DFT results

* diaboleite (Pb2Cu(OH)4Cl2): r2SCAN+rVV10 cell volume per atom 14 Å3/atom; vs expt.: volume = 14.63 Å³/atom (diffraction)
* Sr2CoSbO6 [C2/m, #12]: r2SCAN+U cell volume per atom 12 Å3/atom
* K2NaGaP2 [Ibam, #72]: r2SCAN+rVV10 cell volume per atom 25 Å3/atom; vs expt.: volume = 25.56 Å³/atom (diffraction)
* Sr6Se5S [C2/m, #12]: r2SCAN+rVV10 cell volume per atom 30 Å3/atom